AlGa3As4 (P-4m2), -1% biaxial strain in the (001) plane by PBE0+D4 => theoretical electronic band gap 2.28 eV [experimental value: Ga0.75Al0.25As (alloy, F-43m): band gap 1.81 eV (film, 300 K, direct, reflectivity)]
CdPb6Se7 (R-3m) by GGA-PBE (remark: doubtful: it includes the strain energy of another functional's geometry) => formation enthalpy -0.55 eV/atom
Al3GaN4 (Pm) by r²SCAN => wavenumber of the lowest-lying optical phonon at the Brillouin zone centre (negative if imaginary) 181.0 1/cm, average electronic part of the relative permittivity 4.472, directionally averaged long-wavelength refractive index 2.115
NbWS3Se, sheet by LDA (remark: doubtful) => work function 6.14 eV
Li2SrNb2O7 (I4/mmm), +1% biaxial strain in the (001) plane by GGA-PBE => cell volume per atom 12.2 A^3/atom [experimental value: unstrained Li2SrNb2O7 (I4/mmm): volume 11.76 Å³/atom (diffraction)]
rutile germanium(IV) oxide (P4_2/mnm), +1% uniaxial strain along [100] by GGA-PBEsol => cell volume per atom 9.5 A^3/atom [experimental value: unstrained GeO2 (P42/mnm): volume 9.21 Å³/atom (diffraction)]
SnZnO2, 2D sheet by PBE+D3 => average in-plane Young's modulus of the sheet 28.81 N/m
NbBiCa2O6 (P4/mmm) by GGA-PBEsol => volumetric mass density 5.407 g/cm^3, mean nearest-neighbour distance 2.202 Å, length of lattice vector a 4.198 Å, c lattice constant 8.331 Å, average of the 12 shortest interatomic distances from the Ca site 2.962 Å
Ni2PdFe3 (C2/m), +1% biaxial strain in the (001) plane by GGA-PBEsol => theoretical electronic band gap 0.00 eV
Al3Co (P4/mmm), +1.2% uniaxial strain along [100] by EAM (force field) => strain energy Es 0.701 meV per atom, applied uniaxial stress (σ > 0 for tension) 1.220 GPa
Nb2TaTi2N5 (C2/m) by SevenNet-l3i5 (machine-learned potential) => cell volume per atom 10.4 A^3/atom
Pb5S2Se2Te (I4mm) by GGA-PBEsol => cell volume per atom 28.5 A^3/atom
KMgSb (P4/nmm), -3% biaxial strain in the (001) plane by GGA-PBEsol (remark: doubtful) => hole effective mass mh* harmonically averaged over directions 0.473 m_e
WSSe (R3m) by GFN1-xTB (tight binding) => cell volume per atom 17.5 A^3/atom
InBAsSb (Pmm2) by GGA-PBE => wavenumber of the lowest-lying optical phonon at the Brillouin zone centre (negative if imaginary) 41.43 1/cm
titanium (Im-3m) by GFN1-xTB (tight binding) => ΔE vs. HCP 132.7 meV per atom
TaN (P-62m), +1.6% uniaxial strain along [0001] by MACE-MPA-0 (machine-learned potential) => cell volume per atom 11.2 A^3/atom [experimental value: unstrained TaN (P-62m): volume 11.34 Å³/atom (diffraction)]
HfCaO2S (P4/mmm), at 6 GPa by PBE0@PBE => theoretical electronic band gap 4.64 eV
SnSiO4 (P2) by GGA-PBEsol => cell volume per atom 14.8 A^3/atom
Hf5S6Se4 (P3m1), +1% biaxial strain in the (0001) plane by GGA-PBE => theoretical electronic band gap 0.28 eV [experimental value: unstrained HfS1.2Se0.8 (alloy, CdI2-type layered hexagonal, P-3m1): band gap 1.66 eV (300 K, optical absorption)]
LaSb5O12 (R-3m), +1.5% biaxial strain in the (0001) plane by HSE06@PBE => theoretical electronic band gap 4.47 eV
VPt2Si3 (Pmc21), +2% biaxial strain in the (001) plane by MACE-MPA-0 (machine-learned potential) => cell volume per atom 14.8 A^3/atom
Ni2PtPdO4 (C2/m) by MACE-MPA-0 (machine-learned potential) => isotropic shear modulus μ (Hill approximation) 47.94 GPa, E_VRH 128.3 GPa, ν (Hill average) 0.339, longitudinal wave speed cL in a polycrystal 4.694 km/s, vt (polycrystal) 2.319 km/s, elastic-constant Debye temperature TD 345.9 K
W2SSe3 (P3m1), +1.5% uniaxial strain along [1-100], other dimensions held by r2SCAN+rVV10 => strain energy Es 2.860 meV per atom, applied uniaxial stress (σ > 0 for tension) 3.087 GPa